{"formula": "NaNi2TeO6", "sg": "C2221", "xc": "r²SCAN+U", "max. atomic moment [μB]": 1.69, "magnetization [T]": 0.00, "energy gain of the FM state over the most stable alternative spin configuration [meV per magnetic atom]": -2}
{"formula": "K2Ti2Bi2O", "sg": "I4/mmm", "xc": "r²SCAN", "max. atomic moment [μB]": 0.61, "magnetization [T]": 0.00, "spin polarization ratio at the Fermi energy (absolute value) [%]": 0.0, "energy gain of the FM state over the most stable alternative spin configuration [meV per magnetic atom]": -12}
{"formula": "WFeO4", "sg": "P2/c, monoclinic", "xc": "GGA-PBE", "max. atomic moment [μB]": 3.38, "magnetization [T]": 0.62, "spin polarization ratio at the Fermi energy (absolute value) [%]": 100, "energy gain of the FM state over the most stable alternative spin configuration [meV per magnetic atom]": 16, "experimental value": "ordered moment = 4.75 μB (for Fe, at 30 K, by neutron diffraction, on a powder)"}
{"formula": "Cr3Rb2S4", "sg": "Cm, monoclinic", "xc": "r²SCAN+rVV10", "remark": "the magnetic order is undecided", "max. atomic moment [μB]": 3.13, "magnetization [T]": 0.00, "energy gain of the FM state over the most stable alternative spin configuration [meV per magnetic atom]": -221}
{"formula": "ordered VSe0.25S0.75", "sg": "Cmcm, orthorhombic", "xc": "r²SCAN", "max. atomic moment [μB]": 2.25, "magnetization [T]": 0.00}
{"formula": "Nb5CeO14", "sg": "P21/m, monoclinic", "xc": "r²SCAN", "max. atomic moment [μB]": 0.91, "magnetization [T]": 0.00, "energy gain of the FM state over the most stable alternative spin configuration [meV per magnetic atom]": -4}
{"formula": "U3Na2F12", "sg": "P3, trigonal", "xc": "r²SCAN", "remark": "the magnetic order is undecided", "max. atomic moment [μB]": 2.29, "magnetization [T]": 0.38, "spin polarization ratio at the Fermi energy (absolute value) [%]": 100, "energy gain of the FM state over the most stable alternative spin configuration [meV per magnetic atom]": 1}
{"formula": "CrBaSi2O6", "sg": "I4/mmm, tetragonal", "xc": "r²SCAN+rVV10", "max. atomic moment [μB]": 2.74, "magnetization [T]": 0.00, "energy gain of the FM state over the most stable alternative spin configuration [meV per magnetic atom]": -261}
{"formula": "RbUBe4P4", "sg": "P4/mmm", "xc": "r²SCAN", "max. atomic moment [μB]": 2.52, "magnetization [T]": 0.00, "energy gain of the FM state over the most stable alternative spin configuration [meV per magnetic atom]": -28}
{"formula": "FeUSi2", "sg": "Pnma, orthorhombic", "xc": "r²SCAN", "max. atomic moment [μB]": 2.08, "magnetization [T]": 0.00, "spin polarization ratio at the Fermi energy (absolute value) [%]": 0.0, "energy gain of the FM state over the most stable alternative spin configuration [meV per magnetic atom]": -13}
{"formula": "Ni4MgNa3O8", "sg": "P2/m, monoclinic", "xc": "r²SCAN", "remark": "the magnetic order is undecided", "max. atomic moment [μB]": 1.59, "magnetization [T]": 0.23, "energy gain of the FM state over the most stable alternative spin configuration [meV per magnetic atom]": -36}
{"formula": "Ag15Ni2O3", "sg": "P-3m1, trigonal", "xc": "r²SCAN", "remark": "the magnetic order is undecided", "max. atomic moment [μB]": 1.26, "magnetization [T]": 0.00, "spin polarization ratio at the Fermi energy (absolute value) [%]": 0.0, "energy gain of the FM state over the most stable alternative spin configuration [meV per magnetic atom]": -1}
{"formula": "PtNiSc4", "sg": "I422, tetragonal", "xc": "r²SCAN", "max. atomic moment [μB]": 0.25, "magnetization [T]": 0.18, "spin polarization ratio at the Fermi energy (absolute value) [%]": 34, "energy gain of the FM state over the most stable alternative spin configuration [meV per magnetic atom]": 13}
{"formula": "GdBi2I4Br", "sg": "P21/m", "xc": "r²SCAN+rVV10", "remark": "the magnetic order is undecided", "max. atomic moment [μB]": 7.01, "magnetization [T]": 0.26, "energy gain of the FM state over the most stable alternative spin configuration [meV per magnetic atom]": 0.0}
{"formula": "Rh2CsTe2", "sg": "I4/mmm, tetragonal", "xc": "GGA-PBE", "max. atomic moment [μB]": 0.25, "magnetization [T]": 0.05, "spin polarization ratio at the Fermi energy (absolute value) [%]": 10, "energy gain of the FM state over the most stable alternative spin configuration [meV per magnetic atom]": 0.0}
{"formula": "AgAlF5", "sg": "C2/c", "xc": "r²SCAN", "max. atomic moment [μB]": 0.61, "magnetization [T]": 0.00, "energy gain of the FM state over the most stable alternative spin configuration [meV per magnetic atom]": -5}
{"formula": "FeNdN2", "sg": "P3121, trigonal", "xc": "r²SCAN", "remark": "4f moments left out", "max. atomic moment [μB]": 2.93, "magnetization [T]": 0.00, "energy gain of the FM state over the most stable alternative spin configuration [meV per magnetic atom]": -720}
{"formula": "high-temperature Ti3Na2Cl8", "xc": "GGA-PBE", "max. atomic moment [μB]": 1.39, "magnetization [T]": 0.00, "spin polarization ratio at the Fermi energy (absolute value) [%]": 0.0, "energy gain of the FM state over the most stable alternative spin configuration [meV per magnetic atom]": -6}
{"formula": "WVCrO6", "sg": "P42nm, tetragonal", "xc": "r²SCAN", "max. atomic moment [μB]": 2.38, "magnetization [T]": 0.00, "energy gain of the FM state over the most stable alternative spin configuration [meV per magnetic atom]": -11}
{"formula": "1144-type Fe4CaCsAs4", "xc": "r²SCAN", "max. atomic moment [μB]": 2.86, "magnetization [T]": 0.00, "spin polarization ratio at the Fermi energy (absolute value) [%]": 0.0, "energy gain of the FM state over the most stable alternative spin configuration [meV per magnetic atom]": -163}
{"formula": "FeCrScSi2", "sg": "P4/nmm, tetragonal", "xc": "r²SCAN", "max. atomic moment [μB]": 2.61, "magnetization [T]": 0.00, "spin polarization ratio at the Fermi energy (absolute value) [%]": 0.0, "energy gain of the FM state over the most stable alternative spin configuration [meV per magnetic atom]": -108}
{"formula": "CrAs2O7", "sg": "P-1, triclinic", "xc": "r²SCAN+U", "remark": "the magnetic order is undecided", "max. atomic moment [μB]": 1.72, "magnetization [T]": 0.18, "energy gain of the FM state over the most stable alternative spin configuration [meV per magnetic atom]": -0.1}
{"formula": "WMoF6", "sg": "P31c", "xc": "r²SCAN", "max. atomic moment [μB]": 1.30, "magnetization [T]": 0.00, "energy gain of the FM state over the most stable alternative spin configuration [meV per magnetic atom]": -123}
{"formula": "MoCl4", "sg": "Immm, orthorhombic", "xc": "r²SCAN+rVV10", "max. atomic moment [μB]": 0.63, "magnetization [T]": 0.10, "spin polarization ratio at the Fermi energy (absolute value) [%]": 100, "energy gain of the FM state over the most stable alternative spin configuration [meV per magnetic atom]": 2}
{"formula": "MoNbSr2O6", "sg": "I4/m, tetragonal", "xc": "HSE", "max. atomic moment [μB]": 1.52, "magnetization [T]": 0.00, "energy gain of the FM state over the most stable alternative spin configuration [meV per magnetic atom]": -98}
{"formula": "Gd2OCl4", "sg": "P21/m, monoclinic", "xc": "r²SCAN", "max. atomic moment [μB]": 6.88, "magnetization [T]": 0.00, "energy gain of the FM state over the most stable alternative spin configuration [meV per magnetic atom]": -2}
{"formula": "CuNiEu", "sg": "Imma, orthorhombic", "xc": "r²SCAN", "max. atomic moment [μB]": 6.81, "magnetization [T]": 1.66, "spin polarization ratio at the Fermi energy (absolute value) [%]": 37, "energy gain of the FM state over the most stable alternative spin configuration [meV per magnetic atom]": 23}
{"formula": "Nb2Fe5O12", "sg": "P1, triclinic", "xc": "r²SCAN+U", "remark": "the magnetic order is undecided", "max. atomic moment [μB]": 3.93, "magnetization [T]": 0.77, "energy gain of the FM state over the most stable alternative spin configuration [meV per magnetic atom]": -81}
{"formula": "Al4PtCeSi2", "sg": "P4/mmm, tetragonal", "xc": "r²SCAN", "max. atomic moment [μB]": 0.99, "spin polarization ratio at the Fermi energy (absolute value) [%]": 33}
{"formula": "Pt2Ni5O10", "sg": "C2/m, monoclinic", "xc": "r²SCAN+U", "max. atomic moment [μB]": 1.68, "magnetization [T]": 0.00, "energy gain of the FM state over the most stable alternative spin configuration [meV per magnetic atom]": -52}
{"formula": "Cs2CoAlO4", "sg": "C2", "xc": "r²SCAN+U", "max. atomic moment [μB]": 2.74, "magnetization [T]": 0.00, "energy gain of the FM state over the most stable alternative spin configuration [meV per magnetic atom]": -213}
{"formula": "Cr3CsOS4", "sg": "C2/m, monoclinic", "xc": "r²SCAN", "max. atomic moment [μB]": 2.41, "magnetization [T]": 0.00, "energy gain of the FM state over the most stable alternative spin configuration [meV per magnetic atom]": -137.2}